Calculated properties

1. PtNiAl2 [I-4m2]: mBEEF formation energy -0.9 eV per atom
2. Ga4BP4Sb [R3m], at 6 GPa: rev-vdW-DF2 theoretical band gap 0.0 eV
3. K2PbBr4 [C2/m]: HSE06 hybrid DFT (remark: without LO-TO splitting) highest zone-center phonon 136 cm⁻¹
4. Ti3B2 [P4/mbm]: MS1 density of states within about 0.2 eV of the Fermi level 1.090 states/eV per atom
5. MgAl [Pm-3m]: DFT (PBEsol) volume 19 Å³ per atom
6. half-Heusler titanium cobalt antimonide, +1.6% biaxial strain in the (001) plane: DFT (PBEsol) lowest optical phonon at the zone centre (negative if imaginary) 221.9 cm⁻¹, mean lattice thermal conductivity at 300 K 21.10 W/(m K), lattice thermal conductivity across the c axis at 300 K 20.52 W/(m K), lattice thermal conductivity along the c axis at 300 K 22.27 W/(m K), mean lattice thermal conductivity at 300 K with a single isotope of each element 21.63 W/(m K); vs experiment: unstrained TiCoSb (F-43m): thermal conductivity 19 W/(m K) (polycrystal, 295 K), thermal conductivity 25 W/(m K) (300 K); unstrained TiCoSb (half-Heusler, F-43m): thermal conductivity 24 W/(m K) (298 K)
7. Sn2Hg2ZnS5 [I-4m2]: r2SCAN meta-GGA lowest optical phonon at the zone centre (negative if imaginary) -86.11 cm⁻¹
8. CdScAsSe [R3m]: DFT-LDA theoretical band gap 1.5 eV
9. Fe2CoSn3 [Cmmm]: WC theoretical band gap 0.0 eV
10. CsRbMg2Bi2 [P4mm]: r²SCAN-L volume 37 Å³ per atom
11. zinc telluride (ZnTe) [F-43m], +3% shear strain between [001] and [110]: HSE06 hybrid DFT theoretical smallest direct gap 2.126 eV; vs experiment: unstrained ZnTe (cubic, F-43m): band gap 2.2 eV (298 K)
12. Mg2Pb4S3Se3 [Cm]: DFT (PBEsol) bulk modulus 60 GPa
13. Mg2TaO3 [P-3m1]: DFT (PBEsol) bulk modulus 204 GPa
14. CaMg2S3 [P-3m1]: AK13 hole mass (harmonic mean over directions) 0.749 m_e
15. RbCsS [F-43m]: HSE06 hybrid DFT theoretical smallest direct gap 3.521 eV
16. Sr3CaS4 [Pm-3m]: HSE06 hybrid DFT theoretical smallest direct gap 3.412 eV
17. BaAuO2 [P63/mmc], +1.12% shear strain between [0001] and [11-20]: HSE06 hybrid DFT (remark: without LO-TO splitting) highest zone-center phonon 705 cm⁻¹
18. LiAgZnSiSe3Te [P1]: r2SCAN meta-GGA (remark: without LO-TO splitting) highest zone-center phonon 414 cm⁻¹
19. SrCo2As2 [I4/mmm]: PET-OMat-S (machine-learned potential) volume 18 Å³ per atom
20. CoNiGe2Si2 [R-3m]: DFT (PBEsol) (remark: without LO-TO splitting) highest zone-center phonon 329 cm⁻¹
21. Cs2TiCl6 [Fm-3m]: WC formation energy -1.9 eV per atom; vs experiment: formation enthalpy -1797 kJ/mol
22. Mg6Se2TeS3 [P1]: GAM volume 26 Å³ per atom
23. Nb2V3Fe [R-3m], +3% biaxial strain in the (0001) plane: r2SCAN meta-GGA (remark: without LO-TO splitting) highest zone-center phonon 391 cm⁻¹
24. HfTeH2 [R3m]: DFT (PBEsol) bulk modulus 99 GPa